Simulation summary

zincblende Si0.5Ge0.5 [No. 216] was studied in PBE0@PBE, where its calculated band gap equals 1.7 eV. As measured, Si0.5Ge0.5 (alloy, amorphous) has an optical gap of 1.43 eV (film, hydrogenated a-Si,Ge:H, about 50 at.% Ge, magnetron sputtered, Tauc plot).
the ferroelectric orthorhombic HfO2 (100) surface (7.8 Å film) was studied in LDA, where its ionization potential equals 7.4 eV.
Ta substituting for Mo in MoO3-II [P21/m] (1 in 8) was studied in rev-vdW-DF2, where its substitution energy equals -0.6 eV.
the YLaO3 (010) surface [No. 12] (3.8 Å film) was studied in PBE, where its electron affinity equals 1.4 eV.
Within PBEsol+U, Zr2BiNaO6 [No. 12] is found to have a hole mass (harmonic mean over directions) of 1.792 m_e.
The point defect V_Si^0 in NiCo3Si8 [No. 221] (24-atom cell) was studied in PBE, where its density of states within about 0.4 eV of the Fermi level equals 0.367 states/eV per atom.
KNa [Pm-3m] was studied in PBE (remark: doubtful), where its energy of mixing from K and Na in the Im-3m structure equals -3.501 meV/atom.
Zn4S3O [No. 215] was studied in PBEsol, where its lattice constant a equals 5.155 Å, its density equals 4.529 g/cm³, its mean distance to the nearest neighbour equals 2.138 Å and its mean distance from O to its 4 nearest neighbours equals 2.037 Å.
the NbTaO5 (010) surface [No. 8] (9.6 Å film) was studied in PBEsol, where its surface energy equals 0.8 J/m².
the In3P2Sb (010) surface [No. 44] (13.1 Å film) was studied in PET-OMat-S (machine-learned potential), where its surface energy equals 0.6 J/m².
Within HSE03, the point defect V_Ge^0 in ordered Ge0.5Si0.5O2 [No. 82] (30-atom cell) is found to have a calculated widest gap near the Fermi level of 5.094 eV and a calculated gap between filled and empty levels of 5.094 eV.
Within PET-OMAD-S (machine-learned potential), the eta2-CuAl (100) surface (6.0 Å film) is found to have a surface energy of 1.5 J/m².
PtFeSi2 [No. 4] was studied in rev-vdW-DF2 (remark: doubtful: it includes the strain energy of another functional's geometry), where its energy of formation equals -0.4 eV per atom.
Within vdW-DF-cx, α-AlLiO2 [No. 166] is found to have a volume of 8 Å³ per atom. Measurements on AlLiO2 (P41212) find a volume of 10.52 Å³/atom (diffraction).
Within LDA, LaBi3 [Pm-3m] is found to have a highest zone-centre vibration of the computed cell of 100.6 cm⁻¹.
SnPb2GeSe4 [P4/mmm] was studied in LDA, where its elastic Debye temperature equals 244.8 K.